CsRb(N$_{3}$)$_{2}$ (P4/mbm) was studied in r²SCAN, where its crystallographic density D$_{x}$ equals 3.11 g/cm^3, its energy relative to competing phases equals 1 meV/atom and its cohesive energy (E$_{coh}$) equals 3.96 eV per atom.

Within HSE06, NaCaScF$_{6}$ (P3) is found to have a mean atomic volume of 11.3 Å3/atom.

Ti$_{6}$AuZn (Fm$\bar{3}$m) was studied in a learned potential, at 300 K with vibrations, on a structure that the potential relaxed and DFT didn't, where its MLIP atomic volume at 300 K with phonon contributions equals 16.67 Å3/atom.

SmBiV$_{2}$O$_{8}$ (I$\bar{4}$m2) was studied in GGA-PBEsol, where its high-frequency dielectric constant equals 4.99, its lowest zone-center optical phonon frequency equals 54 1/cm, its ω$_{max}$(Γ) with LO–TO splitting equals 930 1/cm and its negative-permittivity bandwidth in the 770–1250 cm⁻¹ range equals 105 1/cm.

HfTiSi4 (Amm2) was studied in GGA-PBEsol, where its ρ$_{max}$/ρ$_{min}$ over crystal directions equals 2.94, its electrical resistivity due to phonon scattering at 300 K along the least resistive direction equals 14.41 μΩ-cm and its square-wire resistivity ρ (w = 8 nm, T = 300 K) equals 36.6 μΩ-cm.

Within r²SCAN+rVV10, K$_{2}$CaSnTe$_{4}$ (I$\bar{4}$2m) is found to have a magnetization M of 0.00 μ_B/atom.

β-FeP4 (C2/c) was studied in r²SCAN, where its crystallographic density D$_{x}$ equals 4.21 g/cm^3, its energy relative to competing phases equals 46 meV/atom and its cohesive energy (E$_{coh}$) equals 3.95 eV per atom. When FeP4 (monoclinic, P21/c) is measured, the density is 4.133 g/cm³.

MgZnSi$_{2}$O$_{6}$ orthopyroxene was studied in r²SCAN, where its crystallographic density D$_{x}$ equals 3.72 g/cm^3, its energy relative to competing phases equals 6 meV/atom and its cohesive energy (E$_{coh}$) equals 5.73 eV per atom.

Within r²SCAN, LaRhCd (P$\bar{6}$2m) is found to have a magnetization M of 0.00 μ_B/atom.

LaAcF$_{6}$ (P$\bar{6}$m2) was studied in r²SCAN, where its r2SCAN electronic dielectric constant equals 2.68.

Within r²SCAN, Y$_{2}$MgCu$_{2}$ (P4/mbm) is found to have a mean atomic volume of 21.6 Å3/atom. As measured, it has a volume of 21.76 Å³/atom (diffraction).

Li4BaSn4Te7 (P-3m1) (gap: HSE06, wavelength: 589, thickness: 30) was studied in an independent-particle absorption spectrum (r²SCAN, shifted to HSE06's gap), where its computed energy of the absorption threshold above the fundamental gap equals 0.28 eV, its refractive index n (λ = 589 nm) equals 5.26 and its Δn(589 nm) equals 0.492.

Within r²SCAN, BaAc$_{2}$PdO$_{5}$ (P4/mbm) is found to have a magnetization M of 0.00 μ_B/atom.

Within HSE06, Ba$_{8}$Zr$_{3}$O$_{14}$ (P2/c) is found to have a computed minimum direct energy gap of 4.50 eV.

PrRuC2 (Amm2) was studied in r²SCAN, where its mean atomic volume equals 14.8 Å3/atom.

TmRh3B2 (P6/mmm, no. 191) was studied in r²SCAN, harmonic, where its lowest Γ-point optical phonon frequency (r2SCAN, negative if imaginary) equals 76 1/cm, its max. phonon frequency at q = 0 (r2SCAN, without NAC) equals 605 1/cm, its lowest r2SCAN phonon frequency at zone-boundary points q = G/2 (negative if imaginary) equals 41 1/cm, its r2SCAN imaginary soft-mode frequency (most negative value, 0 if none) equals 0 1/cm, its r²SCAN maximum phonon frequency ω$_{max}$ equals 693 1/cm and its phonon DOS centroid (r2SCAN) equals 242 1/cm.

Within HSE06, SmCuO$_{2}$ (R$\bar{3}$m) (remark: 4f levels left out) is found to have a computed minimum direct energy gap of 3.94 eV.

Within HSE06, CuAuI$_{2}$ (C2/m) is found to have a computed bandgap of 2.24 eV.

Within r²SCAN, of the electrons alone, at long wavelengths, Li2ZrCl6 (P-31m) is found to have a birefringence Δn of 0.021 and a n of 1.861.

Th$_{2}$Cu (I4/mcm) was studied in r²SCAN, where its ΔE$_{f}$ equals -0.08 eV per atom.

Li$_{2}$GeSe$_{3}$ (Cmc2$_{1}$) was studied in HSE06, where its computed minimum direct energy gap equals 2.88 eV.

CaNi$_{3}$Zn$_{2}$ (P6/mmm) was studied in r²SCAN, where its mean atomic volume equals 14.5 Å3/atom.

Within r²SCAN, SrPbTi$_{2}$O$_{6}$ (Pmc2$_{1}$) is found to have a crystallographic density D$_{x}$ of 6.59 g/cm^3, an energy relative to competing phases of 8 meV/atom and a cohesive energy (E$_{coh}$) of 6.09 eV per atom.

Within r²SCAN+U+rVV10, MnBr$_{2}$ (manganese(II) bromide) (Pnnm) is found to have a maximum on-site magnetic moment of 4.54 μB, a saturation magnetization of 0.00 T and an energy of the lowest non-ferromagnetic order relative to the ferromagnetic state of -28 meV per magnetic atom. As measured, MnBr2 (trigonal, P-3m1) has an ordered moment of 5 μB (for Mn, 1.35 K).